Computed values

Compound; Space group; Case; measured; Functional; Remark; Result
half-Heusler YPtSb; -; -; band gap = 0.16 eV (high-temperature resistivity); LAK; -; calculated band gap 0.57 eV
SrCdAs2O7; P-1, triclinic; -; -; HSE06@PBE; -; calculated band gap 4.31 eV
NiSn; Pnma; (001) surface, 8.7 Å film; -; DFT (PBEsol); -; surface energy 1.20 J/m²
Al2NP; R-3m, rhombohedral; C-on-N substitution, 1 in 7; -; PBE+D3(BJ); doubtful; density of states within about 0.4 eV of the Fermi level 0.168 states/eV per atom